Computed values

Crystal; Symmetry; System; Theory; Remark; Result; measured
ZrHf7Si8 (zirconium hafnium silicide); Pmmm, No. 47; on the lattice of ZrTi7Si8; DFT-LDA; -; DOS within ~0.4 eV of EF 0.381 states/eV per atom; -
CdZn4S5 (cadmium zinc sulfide); P3m1, No. 156; +1% biaxial strain in the (0001) plane; GGA-PBE; -; reciprocal of the direction-averaged inverse hole effective mass 0.647 m₀; -
AlB3N4; P3m1, No. 156; -2% biaxial strain in the (11-20) plane; GFN1-xTB (tight binding); doubtful; reciprocal of the direction-averaged inverse hole effective mass 2.494 m₀; -
MgCdCo4O6 (magnesium cadmium cobalt oxide); P3m1, No. 156; +2.25% biaxial strain in the (0001) plane; GGA-PBE; -; "unit-cell edge length a 3.367 angstrom; c 15.80 angstrom; mass density 5.013 g/cc; mean nearest-neighbour (NN) spacing 1.992 angstrom; smallest first-neighbour distance of cadmium 2.195 angstrom; first-shell Cd bond distance (max.) 2.265 angstrom"; -
BaAl2HfO6 (barium aluminum hafnium oxide); I-42m, No. 121; -; SevenNet-0 (machine-learned potential); without LO-TO splitting; ω_max(Γ) 687 1/cm; -
Zr-Sn compound Zr3Sn; Fm-3m, No. 225; -; GGA-PBEsol; -; "unit-cell edge length a 6.991 angstrom; mass density 7.628 g/cc; mean nearest-neighbour (NN) spacing 3.027 angstrom; smallest first-neighbour distance of tin 3.027 angstrom; first-shell Sn bond distance (max.) 3.027 angstrom"; -
4H-silver; -; +1.5% uniaxial strain along [1-100]; GGA-PBEsol; -; cell volume per atom 16.7 Å³/atom; unstrained Ag (P63/mmc): volume = 18.04 Å³/atom (diffraction)
T′-neodymium cuprate; I4/mmm, No. 139; -3% biaxial strain in the (001) plane; MACE-MPA-0 (machine-learned potential); -; "E_strain 26.14 meV/atom; mean biaxial stress (tension positive) -10.44 GPa"; -
Mg3Pd3As4 (magnesium palladium arsenide); P-43m, No. 215; -0.8% uniaxial strain along [111]; GGA-PBE; -; calculated Eg 0.00 eV; -
Li2CO3; C2/m; -; GGA-PBE; -; mean first-shell distance ⟨R⟩ for the Li site 2.229 angstrom; -
Ta2Nb2CN3; P-6m2, No. 187; -; SevenNet-l3i5 (machine-learned potential); without LO-TO splitting; ω_max(Γ) 601 1/cm; -
HfTiN2Cl2; -; 2D slab, on the lattice of HfZrN2Cl2; GGA-PBE; doubtful; IP 7.21 eV; -